First-principles data

- Ge2Sn2Se3Te (P4mm): DFT (r2SCAN) harmonic average of the effective mass of holes over crystal directions 0.072 m0
- orthorhombic Na6O2ClBr (Cmmm, No. 65): DFT-PBEsol polycrystalline shear modulus in the Voigt-Reuss-Hill approximation 23.15 GPa, polycrystalline Young's modulus (Hill) 56.78 GPa, Hill-averaged Poisson ratio 0.227, longitudinal wave speed cL in a polycrystal 5.044 km/s, transverse elastic wave velocity in the polycrystal 2.999 km/s
- C10H10Br2N2 (P-1): r²SCAN+D3(BJ) (remark: without LO-TO splitting) highest optical phonon frequency at Γ 3221 cm^-1
- chalcopyrite silver gallium telluride, under biaxial strain of +1% in the (001) plane: DFT (r2SCAN) cell volume per atom 30.8 Å³ per atom [experiment: unstrained AgGaTe2 (I-42d): volume 29.51 Å³/atom (diffraction)]
- orthorhombic Pd4NiCuSn2 (Pmmm, No. 47): hybrid DFT (HSE06) θD^el 300.7 K
- orthorhombic KBa2BiO5 (Immm, No. 71), under biaxial strain of -1% in the (010) plane: DFT (LDA) calculated E_gap 1.70 eV
- rhombohedral Co3Zn4 (R-3m, No. 166), in the unit cell of Ir3Zn4: DFT (r2SCAN) calculated E_gap 0.00 eV
- monoclinic Cu4LiAl (C2/m, No. 12): vdW-DF2 average DOS within approximately ±0.2 eV of the Fermi level 0.302 states/eV per atom
- orthorhombic TiVO4 (Pmc21, No. 26), under biaxial strain of -0.75% in the (001) plane: DFT-PBEsol average DOS within approximately ±0.4 eV of the Fermi level 0.235 states/eV per atom, spin polarization near the Fermi level 72.78 %, highest spin magnetic moment among all atomic sites 0.964 Bohr magnetons, E_strain 1.036 meV atom⁻¹, average in-plane normal stress (+ tensile, − compressive) -1.099 GPa
- orthorhombic Cu2TiSe2Te (Imm2, No. 44), under biaxial strain of -3% in the (001) plane: SevenNet-0 (machine-learned potential) E_strain 4.020 meV atom⁻¹, average in-plane normal stress (+ tensile, − compressive) -0.927 GPa
- PtS2Cl6 (P-1): rev-vdW-DF2 me* 0.69 m0
- triclinic NbMoWPt2Si6 (P1, No. 1), ordered, space group P1, 0% unlike pairs: DFT-PBEsol cell volume per atom 14.3 Å³ per atom
- orthorhombic CsCoS2 (Immm, No. 71), -2.25% biaxial (100) strain at constant perpendicular cell length: PBEsol+DMFT maximum long-time d-shell magnetic moment in the paramagnetic phase 0.639 Bohr magnetons, largest equal-time local magnetic moment of any d shell 1.651 Bohr magnetons, ratio of the quasiparticle effective mass to the band mass 1.608
- orthorhombic Hf3Ni4Ge4 (Immm, No. 71): PET-OMat-S (machine-learned potential) cell volume per atom 15.0 Å³ per atom
- orthorhombic MoCo5PtAl (Amm2, No. 38): DFT (LDA) magnetization M 0.31 Bohr magnetons per atom
- Y2CoNi4Si3 (P-4m2), on the lattice of Y2CoNi4Ge3: DFT-PBEsol (remark: doubtful) magnetization M 0.22 Bohr magnetons per atom